[DFT (PBEsol)] Hf2NbVN4 in P-1, No. 2, P-1 ordered phase, 80% dissimilar pairs: V/N = 10.6 Å³ per atom
[hybrid DFT (HSE06)] CsRbK2Ca4Sb4 in I4mm, No. 107: V/N = 41.1 Å³ per atom
[DFT (PBEsol)] Mo2IrAg2Pt3 in Pmm2, No. 25: V/N = 15.2 Å³ per atom
[DFT (PBEsol)] V2NbGa2 in P4/mbm, No. 127, under uniaxial strain of -0.8% in the [110] direction: V/N = 14.6 Å³ per atom
[hybrid DFT (HSE06)] La2Cu2AlInGa4 in Pmm2, No. 25, under biaxial strain of +1.5% in the (100) plane: V/N = 20.5 Å³ per atom
[DFT (LDA)] Co5Al in P4/mmm, No. 123: V/N = 10.5 Å³ per atom
[DFT (r2SCAN)] PtCuGaZn in F-43m, No. 216: V/N = 13.7 Å³ per atom
[SevenNet-l3i5 (machine-learned potential)] UPtGa in P-62m, No. 189: V/N = 19.7 Å³ per atom
[EAM (force field)] W5Ta in P4/mmm, No. 123, under biaxial strain of -2% in the (001) plane: V/N = 15.8 Å³ per atom
[r2SCAN+D3(BJ)] SiF4 in I-43m, No. 217 (remark: doubtful: two programs disagree under rVV10): V/N = 14.8 Å³ per atom; vs experimental value: volume = 15.83 Å³/atom (diffraction)
[DFT (PBEsol)] W3VCrN5 in R3m, No. 160, at 1.5 gigapascals (remark: not the ground state): V/N = 9.4 Å³ per atom
[DFT (r2SCAN)] Na2MnSiSe4 in P-4, No. 81: V/N = 26.5 Å³ per atom
[HISS] Al5PtNi2 in I4/mmm, No. 139: V/N = 13.1 Å³ per atom
[PET-OMat-S (machine-learned potential)] TiTaIrNi5 in Pmm2, No. 25, under biaxial strain of -0.5% in the (010) plane: V/N = 12.5 Å³ per atom
[PET-OMat-S (machine-learned potential)] AcRuCoO6 in P-31m, No. 162: V/N = 13.5 Å³ per atom
[MACE-MPA-0 (machine-learned potential)] InGaAlN3 in Pmm2, No. 25, Pmm2 ordered phase, 20% dissimilar pairs: V/N = 12.6 Å³ per atom
[DFT (r2SCAN)] InGaAsSb in P4/mmm, No. 123, at 1 gigapascals: V/N = 23.3 Å³ per atom
[DFT (r2SCAN)] NaCdI3 in R-3, No. 148, under biaxial strain of +1% in the (0001) plane: V/N = 37.1 Å³ per atom
[PET-OMat-S (machine-learned potential)] CoPt5 in Amm2, No. 38: V/N = 15.1 Å³ per atom
[DFT (r2SCAN)] Sr2ScBiSn2O9 in Cmmm, No. 65: V/N = 13.5 Å³ per atom
[DFT (r2SCAN)] B2Al5P7 in R3m, No. 160, at 6 gigapascals: V/N = 17.1 Å³ per atom
[DFT (r2SCAN)] layered perovskite Sr2RuO4 in I4/mmm, No. 139, at 15 gigapascals: V/N = 12.5 Å³ per atom; vs experimental value: Sr2RuO4 (I4/mmm) at ambient pressure: volume = 13.56 Å³/atom (diffraction)
[hybrid DFT (HSE06)] ZnGa2S2TeSe in P1, No. 1, under uniaxial strain of -0.8% in the [001] direction: V/N = 24.3 Å³ per atom
[PET-OMat-S (machine-learned potential)] Zr2PtNi in Amm2, No. 38: V/N = 18.1 Å³ per atom
[DFT (PBEsol)] NaLi2CrF6 in R-3, No. 148: V/N = 11.1 Å³ per atom
[PET-OMat-S (machine-learned potential)] Rb2LiMnH6 in P-3m1: V/N = 15.1 Å³ per atom
[DFT (PBEsol)] Ba2AuCuAs2 in P-6m2, No. 187, at 2 gigapascals: V/N = 25.0 Å³ per atom
[PET-OMat-S (machine-learned potential)] Pb2CdSnTe4 in P-1, No. 2: V/N = 33.2 Å³ per atom
[DFT (PBEsol)] InGaAl5As7 in R3m: V/N = 23.5 Å³ per atom
[PET-OMAD-S (machine-learned potential)] Mg2CdZnS4 in P3m1, No. 156, P3m1 ordered phase, 20% dissimilar pairs: V/N = 22.2 Å³ per atom
[HSE06+D3] C3H3N7S3 in P-1, No. 2, at 1.5 gigapascals: V/N = 12.8 Å³ per atom
[hybrid DFT (HSE06)] ZrSnS4 in P-4m2, No. 115, under uniaxial strain of -1% in the [001] direction: V/N = 23.6 Å³ per atom